## TiV4Si3 (I4/mcm, No. 140)
PET-OMAD-S (machine-learned potential) results
atomic volume: 13 Å³/atom

## MnFePdSi (F-43m)
PET-OMat-S (machine-learned potential) results
atomic volume: 13 Å³/atom

## Li2ScAg2 (C2/m, No. 12)
PBEsol results
atomic volume: 17 Å³/atom

## GaBNP (P3m1, No. 156)
PET-MAD-S 1.6 (machine-learned potential) results
atomic volume: 12 Å³/atom

## Ti2MoNiSi4 (Pm, No. 6)
PBEsol results
atomic volume: 14 Å³/atom

## L12 LaPd3
PET-OMat-S (machine-learned potential) results
atomic volume: 19 Å³/atom
experiment: volume = 18.98 Å³/atom (diffraction)

## In2Ga2P3As (Amm2, No. 38)
vdW-DF-cx results
atomic volume: 24 Å³/atom

## CoNiSi4 (R-3m, No. 166)
PBEsol results
atomic volume: 13 Å³/atom

## Ti3Cr2MoN6 (P-6, No. 174)
PET-OMat-S (machine-learned potential) results
atomic volume: 10 Å³/atom

## ScGaO3 (R3c)
PET-OMAD-S (machine-learned potential) results
atomic volume: 11 Å³/atom

## AlSnN2Br (I-4m2, No. 119)
PBEsol results
atomic volume: 15 Å³/atom

## Zn5SSe2Te2 (Cm, No. 8)
PET-OMat-S (machine-learned potential) results
atomic volume: 25 Å³/atom